Computed values

According to GW (G0W0 from r²SCAN), tetragonal LiInGeSe$_4$ in No. 82 (start: r²SCAN) has a calculated band gap of 3.32 eV.
At the HSE06 hybrid DFT level, orthorhombic MgGeN2 in Pna21 shows a calculated band gap of 4.14 eV. Experiment gives MgGeN2 (Pna21) a band gap of 4.28 eV (film, optical transmittance).
According to r2SCAN meta-GGA, SrSeO3 in P213 has a calculated band gap of 5.14 eV.
According to HSE06 hybrid DFT, LiCN in P63mc has a calculated band gap of 6.58 eV.
At the DFT (PBE) level, O3-NaScO$_2$ in No. 166 shows a calculated band gap of 4.03 eV.
According to DFT (PBE), triclinic Na$_3$BS$_3$ in No. 2 has a calculated band gap of 2.49 eV.
According to HSE06 hybrid DFT, orthorhombic Lu$_3$BiO$_6$ in No. 36 has a calculated band gap of 2.66 eV.
According to HSE06 hybrid DFT, RhTe6Cl3 in R-3c has a calculated band gap of 2.07 eV.